Calculated properties

## Ag2BaSSnTe3 [P1]
r2SCAN+rVV10 results
elastic constant (C45): 2.3 GPa
elastic constant (C46): 3.4 GPa
elastic constant (C56): -2.3 GPa

## AuCuO2 [P6_3/mmc]
r2SCAN results
quadrupole coupling size (O): 4.32 MHz
highest NQR line (O): 1.30 MHz

## AgAlMg2Te4 [I-42m]
r2SCAN+rVV10 results
bulk over shear modulus: 2.99
longitudinal sound speed: 3.72 km/s
transverse sound speed: 1.79 km/s
mean sound speed: 2.01 km/s
Debye temperature: 189 K
minimum lattice thermal conductivity: 0.40 W/(m K)

## Ni3S2Sb2 [I2_13]
r2SCAN results
states at the Fermi level: 0.27 per eV per atom

## P2Rh5Y [Immm]
r2SCAN results
field gradient Vzz (Y): 5.76 ×10²¹ V/m²
field gradient's asymmetry (Y): 0.13
field gradient Vzz (P): 5.03 ×10²¹ V/m²
field gradient's asymmetry (P): 0.22

## In4Mg2Sr [I4/mmm]
r2SCAN results
nearest neighbours (Mg–Mg): 2.91 Å
nearest neighbours (In–In): 3.09 Å
nearest neighbours (Sr–In): 3.41 Å

## O6Si2V [Pbca]
r2SCAN+U shifted to the HSE06 gap results
refractive index at 589 nm (along a): 1.88
refractive index at 589 nm (along b): 1.95
refractive index at 589 nm (along c): 1.93

## Bi2PuRb3Te6 [C2/m]
r2SCAN+rVV10 results
volume: 38.4 Å³/atom

## A15 GaMo3
r2SCAN results
formation energy: -0.19 eV/atom
experiment: formation enthalpy -66.4 kJ/mol (powder, high-temperature direct synthesis calorimetry)

## CCsN5 [P2_1/c]
r2SCAN results
mean Bader charge (Cs): 0.90 e
mean Bader charge (C): 1.44 e
mean Bader charge (N): -0.47 e

## PPdPt2 [Cmcm]
r2SCAN results
states at the Fermi level per eV per atom of its element (Pd 4d): 0.24
states at the Fermi level per eV per atom of its element (Pt 5d): 0.24
states at the Fermi level per eV per atom of its element (P 3p): 0.21

## Hg5Na [Cmmm]
r2SCAN results
mean Bader charge (Na): 0.84 e
mean Bader charge (Hg): -0.17 e

## Ag2IrLa5 [Pbam]
r2SCAN results
mean Bader charge (La): 1.11 e
mean Bader charge (Ir): -2.32 e
mean Bader charge (Ag): -1.61 e

## CrCuTe4 [P2/m]
r2SCAN+rVV10 results
volume: 26.1 Å³/atom

## CoFeO8P2 [P1]
r2SCAN+U results
effective density of valence states at 300 K: 2.6e+20 per cm³
distance to the next valence band of its spin: 0.01 eV
distance to the valence top of the other spin: 0.01 eV

## NaLa2AlS5 [Cmc21]
r2SCAN results
mean Bader charge (Na): 0.85 e
mean Bader charge (La): 1.94 e
mean Bader charge (Al): 2.33 e
mean Bader charge (S): -1.41 e